Computed values

| Formula | Space group | System | experiment | Method | Remark | Result |
|---|---|---|---|---|---|---|
| trigonal (SF3)(BF4) | P3m1 | - | - | HSE06 | - | calculated energy gap 7.32 eV |
| L21 Rh2MnSn | - | - | volume 15.20 Å³/atom (diffraction) | r2SCAN | - | average volume per atom 15.3 A^3/atom |
| orthorhombic CuSbTeSe | Pnma | - | - | r2SCAN+rVV10 | - | average volume per atom 26.1 A^3/atom |
| Ba2PrAsS2 | I4/mmm | - | - | HSE06 | 4f levels left out | calculated energy gap 0.50 eV |
| Cs3Pt3In5 | P-6m2 | - | - | r2SCAN | - | width of the transparency window above the lowest plasmon 0.00 eV; width of the energy window where the principal components of Re ε differ in sign 0.11 eV; C* 1; CIELAB L* 71; redness (a*) 0.00; b* (yellowness/blueness) 1 |
| trigonal SiC | P-3m1 | carriers: holes | - | a thermal average over PBEsol's bands (fitted to HSE06's, with spin-orbit coupling) | - | hole conductivity effective mass (HSE06 bands) 1.014 m₀ |
| Cd2OSe | I-42d | - | - | HSE06 | - | κ_lat (a axis, 300 K, HSE06 BTE) 4.32 W/m-K; κ_L along b at 300 K (BTE, HSE06) 4.32 W/m-K; lattice part of the thermal conductivity parallel to c at 300 K (Boltzmann transport theory, HSE06 hybrid DFT) 3.98 W/m-K; κ-weighted median phonon MFP (HSE06, BTE, 300 K) 64.3 nm; average lattice thermal conductivity without isotope scattering at 300 K from the Boltzmann transport equation using HSE06 4.27 W/m-K; τ_4ph⁻¹/τ_tot⁻¹ for heat-carrying phonons at T = 300 K (HSE06, Boltzmann equation) 16.6 % |
| triclinic (C2H6)(CH4)(HCl)2(PBrF2) | P1 | (1 0 0) face | - | r2SCAN+rVV10 | perhaps lowered by a distortion | specific surface energy 0.07 J/m2 |
| rhombohedral Pb2PoTe | R-3m | temperature: 300, bands: hse06, carriers: holes, doping: 19 | - | r2SCAN's bands fitted to HSE06's (with spin-orbit coupling) | - | HSE06 band gap of the underlying bands, including spin–orbit coupling 0.08 eV |
| rhombohedral Y3Zn2Al2Ge4As | R3m | gap: HSE06 | - | r2SCAN, with independent particles | - | thickness for OD 3 at 193 nm 47 nm; film RI at 193 nm 1.04; extinction coefficient k of the film at 193 nm 2.38 |
| OsIrGeP3 | Pm | - | - | HSE06 | - | calculated direct band gap 1.00 eV; D_calc 10.04 g/cm³; energy relative to competing phases 63 meV per atom |
| Fe7Ga3As | P63/mmc | - | - | r2SCAN | - | calculated energy gap 0.00 eV |